First-principles data

## MoV₂C₂ in R3̄m
PET-MAD-S 1.6 (machine-learned potential) results
cell volume per atom: 10.6 A^3/atom

## SrGa₂P₂ in R3̄m
HSE06 results
cell volume per atom: 22.5 A^3/atom

## Ta₆O in C2/m, (001) biaxial strain, ε = +1.2%
HSE12s+SOC results
cell volume per atom: 16.4 A^3/atom

## BeHg₄Te₅ in I4̄
PBEsol results
cell volume per atom: 31.4 A^3/atom

## AlB2 in P6/mmm
vdW-DF3-opt1 results
cell volume per atom: 8.5 A^3/atom

## ordered CaHf₀.₅Zr₀.₅N₂ in P2/m
PET-OMat-S (machine-learned potential) results
cell volume per atom: 13.3 A^3/atom

## Cs4KH5 in R-3m
PBEsol results
cell volume per atom: 28.7 A^3/atom

## ZnBe₄S₂Se₃ in Imm2
rVV10 results
cell volume per atom: 17.5 A^3/atom

## Se in C2/m, under 2 GPa
HSE06+D3(BJ) results
cell volume per atom: 24.3 A^3/atom
experimental value: Se (P21/c) at ambient pressure: volume = 30.13 Å³/atom (diffraction)

## V₈Pd in I4/mmm
r²SCAN results
cell volume per atom: 13.4 A^3/atom

## Mg₂Si in P4/nmm
r²SCAN results
cell volume per atom: 19.8 A^3/atom
experimental value: Mg2Si (Fm-3m): volume = 21.34 Å³/atom (diffraction)

## Sn₄C₅ in I4/m
r²SCAN results
cell volume per atom: 14.4 A^3/atom

## Ag2In in Cmcm, -1.5% biaxial strain in the (001) plane
SevenNet-0 (machine-learned potential) results
cell volume per atom: 19.5 A^3/atom

## Zr₃SeS₅ in R3, (0001) biaxial strain, ε = +0.5%
rVV10 results
cell volume per atom: 23.8 A^3/atom

## NiGa₂S₄ in C2/m
rVV10 results
cell volume per atom: 20.1 A^3/atom

## Ti₃Pt₃Ge₂Si in P3m1
PBEsol results
cell volume per atom: 17.1 A^3/atom

## infinite-layer SrCuO₂, ε_[100] = +1.5%, uniaxial
PBEsol results
cell volume per atom: 13.0 A^3/atom

## ordered Mg₀.₇₅Zn₀.₂₅S in I4̄2m
r²SCAN+rVV10 results
cell volume per atom: 21.7 A^3/atom

## Ta₄NiIr₇ in C2/m, (001) biaxial strain, ε = +2%
PBEsol results
cell volume per atom: 15.1 A^3/atom

## Co₃Al in Pm3̄m
r²SCAN+rVV10 results
cell volume per atom: 11.4 A^3/atom

## Mg3BN3 in P4/mmm, -1.6% biaxial strain in the (001) plane
r²SCAN results
cell volume per atom: 10.3 A^3/atom
experimental value: unstrained Mg3BN3 (P63/mmc): volume = 12.46 Å³/atom (diffraction)

## ordered Li₀.₅Na₀.₅AgI₂ in I4̄2m
r²SCAN results
cell volume per atom: 36.7 A^3/atom

## ZrTiVO in Immm
PBEsol results
cell volume per atom: 13.6 A^3/atom

## NiAuIn2 in P-3m1
OFR2 results
cell volume per atom: 19.3 A^3/atom

## Sc₃Ir₂In₃ in P6̄2m
r²SCAN results
cell volume per atom: 19.7 A^3/atom

## AuInSb₂ in P4mm
MACE-MPA-0 (machine-learned potential) results
remark: doubtful: it relaxed to a cell whose proportions differ from the given one's by over 8%
cell volume per atom: 24.7 A^3/atom

## ordered SnS₀.₅Se₀.₅Te in P3m1, (0001) biaxial strain, ε = +2%
optB86b-vdW results
cell volume per atom: 27.5 A^3/atom

## ordered NaHf₁.₅Zr₀.₅N₃ in Cm
MACE-MPA-0 (machine-learned potential) results
cell volume per atom: 12.9 A^3/atom

## Cu₃AlS₄ in I4̄2m, ε_[001] = +0.75%, uniaxial
HSE06 results
cell volume per atom: 18.2 A^3/atom

## ordered In₀.₂Al₀.₈Sb₀.₈As₀.₂ in R3m
LDA results
cell volume per atom: 28.4 A^3/atom

## TlGaF₆ in R3̄
PET-MAD-S 1.6 (machine-learned potential) results
cell volume per atom: 13.3 A^3/atom

## CdSe in R3m, ε_[11̄00] = -2%, uniaxial
Stillinger-Weber (force field) results
cell volume per atom: 27.4 A^3/atom
experimental value: unstrained CdSe (P63mc): volume = 28.05 Å³/atom (diffraction)